At the SCAN level, a (11-20)-oriented surface of CuPt-ordered In₂PAs (film 6.3 angstroms in thickness) shows a valence band maximum below the vacuum level of 5.3 eV. According to PBE, a nanosheet of WSSe [P-3m1] (number of layers: 3) (remark: doubtful) has a valence band maximum below the vacuum level of 5.2 eV. At the LDA level, the (100) surface of YSc2InN4 [I4/mmm] (9.3 Å film) shows a valence band maximum below the vacuum level of 4.1 eV. At the LDA level, a (11-20) film of Ga2PSb (about 8 Å thick ({110} on the underlying cubic axes)) shows a valence band maximum below the vacuum level of 5.0 eV. At the HSE06@PBE level, a (100)-oriented surface of Cd₃SSe₂ [Imm2] (film 6.5 angstroms in thickness) shows a valence band maximum below the vacuum level of 6.3 eV. At the HSE06@PBE level, a nanosheet of SnCdSSe [R3m] (1L) (remark: doubtful) shows a valence band maximum below the vacuum level of 6.1 eV. At the PBE level, a (110)-oriented surface of NaLiCl₂ [P4/mmm] (film 5.4 angstroms in thickness) shows a valence band maximum below the vacuum level of 6.9 eV. At the PBEsol level, a (010)-oriented surface of orthorhombic calcium chloride [Pnnm] (film 16.2 angstroms in thickness) shows a valence band maximum below the vacuum level of 7.8 eV. According to PBE, a (001)-oriented surface of titanium dioxide [Pnma] (film 9.0 angstroms in thickness) has a valence band maximum below the vacuum level of 6.6 eV. In experiments on TiO2 (P42/mnm), the ionisation energy is 7.57 eV (single crystal, (001) face, UPS work function plus XPS valence-band edge). According to HSEsol, a sheet of BiSb3S4Te2 (remark: doubtful) has a valence band maximum below the vacuum level of 6.4 eV. At the LDA level, a nanosheet of 3R-tungsten disulfide [R3m] (number of layers: 2) (remark: doubtful) shows a valence band maximum below the vacuum level of 5.3 eV. In the lab, WS2 (R3m) shows an ionisation energy of 5.74 eV (film, 1 layer). According to PBEsol+U, a (111)-oriented surface of cuprous oxide [Pn-3m] (film 4.9 angstroms in thickness) has a valence band maximum below the vacuum level of 5.7 eV. Experiment gives it an ionisation energy of 5.62 eV (cuprite, simple cubic, (111) face, 300 K, photoemission with 6 eV laser light). According to HSE06, a nanosheet of ScHO₂ [Cmc2₁] (1L) has a valence band maximum below the vacuum level of 6.2 eV. According to LDA, a (110)-oriented surface of 3C-silicon carbide (hydrogen-terminated film, 6.2 Å thick) has a valence band maximum below the vacuum level of 5.3 eV. According to PBE0, a (11-20)-oriented surface of Sc₂CSe [R3m] (film 11.4 angstroms in thickness) has a valence band maximum below the vacuum level of 4.2 eV. At the HSE06 level, a sheet of Bi2Sb2Te5Se [Cm] (1 layer) (remark: doubtful) shows a valence band maximum below the vacuum level of 5.6 eV. At the PBEsol level, a (110) film of BN (about 8 Å thick) shows a valence band maximum below the vacuum level of 6.6 eV. According to PBEsol, the (100) surface of OsSnS [Pmn21] (7.6 Å film) has a valence band maximum below the vacuum level of 4.4 eV. According to PBE, a (010)-oriented surface of SnSiO₄ [Cmmm] (film 6.4 angstroms in thickness) has a valence band maximum below the vacuum level of 7.5 eV. At the HSEsol level, the (100) surface of LiCuS2 [Pnnm] (11.7 Å film) shows a valence band maximum below the vacuum level of 6.4 eV. According to HSE06@PBE, a (11-20)-oriented surface of alpha-lithium gallate (film 7.3 angstroms in thickness) has a valence band maximum below the vacuum level of 7.1 eV. According to PBEsol, a (110)-oriented surface of copper indium telluride [I-42d] (film 6.5 angstroms in thickness) has a valence band maximum below the vacuum level of 4.8 eV. According to HSE06@PBE, a (111)-oriented surface of strontium hydride [Fm-3m] (film 16.9 angstroms in thickness) has a valence band maximum below the vacuum level of 4.6 eV. At the HSEsol level, a nanosheet of tungsten ditelluride shows a valence band maximum below the vacuum level of 5.1 eV. At the HSE06 level, a nanosheet of ScSbSe₂Te [R3m] (1L) (remark: doubtful) shows a valence band maximum below the vacuum level of 4.9 eV. According to HSE06, the (010) surface of KNa2Cl3 [Immm] (11.8 Å film) has a valence band maximum below the vacuum level of 7.4 eV. According to PBE, a (100)-oriented surface of GaAlO₃ [Pmn2₁] (film 6.1 angstroms in thickness) (remark: doubtful: the cells may differ in a second way, such as a distortion that only some of them made, so their differences needn't come from the stated change) has a valence band maximum below the vacuum level of 6.9 eV. At the PBEsol level, a (110)-oriented surface of SnSSe [I4₁md] (film 10.6 angstroms in thickness) shows a valence band maximum below the vacuum level of 5.8 eV. According to PBE, the (110) surface of NbFeSb [F-43m] (4.2 Å film) (remark: doubtful) has a valence band maximum below the vacuum level of 3.9 eV. At the PBEsol level, a (11-20)-oriented surface of ScAlN₂ [R-3m] (film 7.6 angstroms in thickness) shows a valence band maximum below the vacuum level of 3.7 eV. According to r2SCAN+D4, a (110)-oriented surface of zinc-blende cadmium telluride (film 9.4 angstroms in thickness) has a valence band maximum below the vacuum level of 5.6 eV. Experimentally, the (110) surface of CdTe (F-43m) has an ionisation energy of 5.8 eV ((110) face). At the HSE06@PBE level, a nanosheet of antimony selenide [Pnma] (1L) shows a valence band maximum below the vacuum level of 5.5 eV. In experiments on Sb2Se3 (orthorhombic, Pbnm setting, Pnma), the ionisation energy is 5.13 eV ((100) face, XPS valence band edge and secondary electron cut-off).